Simulation summary

Formula	Space group	Case	Method	Remark	Result	experiment
monoclinic CdSbS₂Br	C2/m	neutral Vac_Sb, 30-atom supercell, elemental reference states	PBE	doubtful: it includes the strain energy of another functional's geometry	ΔEf 3.09 eV	-
trigonal Al₃As₂Sb	P3m1	neutral Vac_Al (site 3 of 6), 48-atom supercell, elemental reference states	PBE+D3(BJ)	doubtful: it includes the strain energy of another functional's geometry	ΔEf 2.99 eV	-
tetragonal TiAg	P4/nmm	(100)-oriented surface, thickness t = 4.3 Å	r2SCAN	-	electron work function 3.82 eV	-
InGaSe2	P-3m1	sheet, 4 layers	PBEsol+D3(BJ)	-	CBM depth below vacuum 4.54 eV	-
trigonal Si₂CGe	P3m1	(11-20)-oriented surface, thickness t = 5.1 Å	MS2	-	calculated E_gap 0.00 eV	-
orthorhombic ordered Ge₀.₅Si₀.₅O₂	C222₁	(110)-oriented surface, thickness t = 10.0 Å	HSE06@PBE	-	calculated E_gap 5.68 eV	-
cubic perovskite strontium hafnium oxide	-	-	HSE06	-	calculated largest eigenvalue gap in the neighborhood of the Fermi level 5.197 eV; calculated electronic gap between occupied and empty levels 5.197 eV	band gap = 6.1 eV (cubic perovskite)
Al2AsSb	Cm	-	PBEsol	doubtful	Fermi-surface average of vF 9.296 10⁵ m/s	-
rutile (titanium(IV) oxide)	-	(001)-oriented surface, thickness t = 4.5 Å	PBE	-	E_vac − E_VBM 5.43 eV	ionisation energy = 7.36 eV (single crystal, (001) face, photoelectron spectroscopy)
Re₃Co	-	film, in (10-10) orientation,, with a thickness of about 9 Å	PBE	-	D(E) averaged from about 0.2 eV below to about 0.2 eV above EF 0.882 states/eV per atom	-
orthorhombic Au₃In	Pmmn	(100)-oriented surface, thickness t = 4.7 Å	PBEsol	-	surface formation energy 0.80 J/m²	-
hexagonal Laves phase TaFe₂	-	Mn_Ta, 1 out of 12	PBE	-	lattice parameter a 4.785 angstrom; lattice constant c 7.818 angstrom; average nearest-neighbor distance at the 16-coordinate dopant site 2.816 angstrom; relative change in volume per atom -0.381 %	-
monoclinic ordered Si₀.₅Ge₀.₁₂₅Sn₀.₃₇₅	P2	-	PBE	-	D(E) averaged from about 0.4 eV below to about 0.4 eV above EF 0.074 states/eV per atom	-
PtGe2	-	(100) film, about 12 Å thick	PBE	-	lattice parameter a 2.991 angstrom; cell length b 6.267 angstrom; average nearest-neighbor distance ⟨dNN⟩ 2.483 angstrom; thickness d from the bottommost to the topmost atom 10.74 angstrom	-
2H-tungsten(IV) sulfide	-	2D sheet, 3-layer	HSE06@PBE	-	E_vac − E_VBM 5.41 eV	WS2 (R3m): ionisation energy = 5.74 eV (film, 1 layer)
monoclinic ordered Zr₀.₅Hf₀.₅Si	P2₁/m	(010)-oriented surface, thickness t = 5.6 Å	PBEsol	-	D(E) averaged from about 0.2 eV below to about 0.2 eV above EF 0.411 states/eV per atom	-
SnPt3S4Se4	P2/m	neutral Pt-on-Se antisite (next to 1 Pt and 2 Sn), 24-atom cell	HSEsol	-	calculated largest eigenvalue gap in the neighborhood of the Fermi level 0.612 eV; calculated electronic gap between occupied and empty levels 0.612 eV	-
monoclinic ordered Ta₀.₅Nb₀.₅As₂	Cm	(010)-oriented surface, thickness t = 5.1 Å	PBEsol	-	electron work function 4.40 eV	-
orthorhombic ZrGeSi	F222	(110)-oriented surface, thickness t = 6.6 Å	r2SCAN	-	D(E) averaged from about 0.4 eV below to about 0.4 eV above EF 0.495 states/eV per atom	-
monoclinic TaSbNbVO₁₀	Pm	-	revPBE	doubtful: it includes the strain energy of another functional's geometry	enthalpy of formation -2.00 eV per atom	-
monoclinic ordered InP₀.₆As₀.₄	Cm	neutral Vac_P (site 2 of 3), 30-atom supercell	HSE06+D3(BJ)	doubtful	M_tot per cell 1 μB	-
monoclinic Fe₂TeSO₈F₂	C2	Mg_Fe, 1 out of 4	PBEsol	-	calculated largest eigenvalue gap in the neighborhood of the Fermi level 0.517 eV; calculated electronic gap between occupied and empty levels 0.517 eV	-
trigonal barium silicide	-	(11-20)-oriented surface, thickness t = 6.1 Å	PBE	-	electron work function 3.20 eV	-
chalcopyrite copper indium selenide	I-42d	(110)-oriented surface, thickness t = 6.1 Å	HSE06	-	calculated E_gap 1.60 eV	bulk CuInSe2 (I-42d): band gap = 1.01 eV
orthorhombic ZnSb	Pbca	(010) surface, 11.7 Å film	SevenNet-0 (machine-learned potential)	-	surface formation energy 0.28 J/m²	-
tetragonal Al₃PAs₂	I-4m2	-	PBE	without LO-TO splitting	highest optical phonon frequency at Γ 416 cm-1	-
germanium (Ge)	-	(110)-oriented surface, 18.3 Å slab, dangling bonds saturated with H	PBE	-	CBM depth below vacuum 4.02 eV	-
Ge15Si	Pm	neutral Ge vacancy (site 14 of 15), 32-atom cell, Ge-rich	PBE	-	ΔEf 2.10 eV	-
rhombohedral caesium hexafluorobismuthate (CsBiF₆)	R-3	(11-20)-oriented surface, thickness t = 8.0 Å	PBE	doubtful: it includes the strain energy of another functional's geometry	surface formation energy 0.07 J/m²	-
Zr4PtZn	C2/m	(100) surface, 5.4 Å film	LDA	doubtful: the cell's symmetry or starting geometry may have kept it from a lower structure	surface formation energy 2.22 J/m²	-
trigonal TaGeSi	P3₂12	-	PET-MAD-S 1.6 (machine-learned potential)	-	volume 15.0 Å3/atom	-
α-LiSiNO	-	(100)-oriented surface, thickness t = 13.0 Å	WC	-	E_vac − E_VBM 6.04 eV	-